Simulation summary

Within r2SCAN meta-GGA, a gallium-for-iridium substitution (Ga_{Ir}) in CsCl-type IrAl (1 in every 16 substituted) is found to have a N(E) within ~0.4 eV of EF of 0.298 states/eV per atom.
Within DFT (PBEsol), neutral nitrogen in an interstitial position (Nᵢ) in Ag3 In4 Sn1 [P3m1, No. 156] (calculated in a cell of 32 atoms) (remark: doubtful) is found to have a N(E) within ~0.4 eV of EF of 0.368 states/eV per atom.
Within r2SCAN+D3(BJ), a ruthenium-for-niobium substitution (Ru_{Nb}) in fergusonite LaNbO₄ [C2/c, No. 15] (1 in every 4 substituted) is found to have a net μ_spin per cell of 1 μB and a maximum site-projected spin moment of 0.543 μB.
Within r2SCAN meta-GGA, the (100) surface of YRh2B2C [I4/mmm] (9.4 Å film) is found to have a calculated band-gap energy of 0.00 eV.
Zr3N4 [R-3m] was studied in r2SCAN meta-GGA, where its formation enthalpy equals -1.76 eV atom⁻¹.
Sc3TlB [Pm-3m] was studied in HSE12s, where its N(E) within ~0.4 eV of EF equals 0.653 states/eV per atom.
A phosphorus-for-sulfur substitution (P_{S}) (next to 3 Cd and 1 Zn) in Cd1 Mg1 S4 Zn2 [P3m1, No. 156] (6.25% P doping) was studied in r2SCAN meta-GGA, where its a-axis lattice constant equals 3.920 Å, its unit cell dimension c equals 13.05 Å, its average bond length at the dopant site (4 nearest neighbors) equals 2.433 Å and its relative change in volume per atom equals -0.053 %.
Within DFT (PBEsol), the Mn1 Rh4 Ti5 (110) surface [P4/mmm, No. 123] (4.2 Å slab) (remark: doubtful) is found to have a N(E) within ~0.2 eV of EF of 1.021 states/eV per atom.
Within SevenNet-l3i5 (machine-learned potential), a neutral oxygen vacancy defect (Vac_{O}) (5-fold site) in Ca1 H2 O2 [P2₁/c, No. 14] (40-atom cell, chemical potentials of the pure elements) is found to have a formation enthalpy of 4.18 eV.
Within DFT-LDA, Co2Pt3Ni [P-3] is found to have a N(E) within ~0.4 eV of EF of 1.244 states/eV per atom, a spin polarisation near the Fermi level of -46.72 % and a maximum site-projected spin moment of 1.794 μB.
When Gd1 K1 O3 Pd1 (C2/m) is measured, a = 13.021, b = 3.91, c = 7.321 Å (294 K, X-ray diffraction, on the paper's own axes). Gd1 K1 O3 Pd1 [C2/m, No. 12] was studied in DFT (PBEsol), where its a-axis lattice constant equals 12.93 Å, its b equals 3.879 Å, its unit cell dimension c equals 7.320 Å, its crystal density equals 6.552 g/cm³, its average nearest-neighbor distance equals 2.138 Å and its lattice parameter β (conventional cell) equals 104.5 degrees.
Within HSE03, the C3 Nb2 V2 (001) surface [C2/m, No. 12] (14.9 Å slab) is found to have a calculated band-gap energy of 0.00 eV.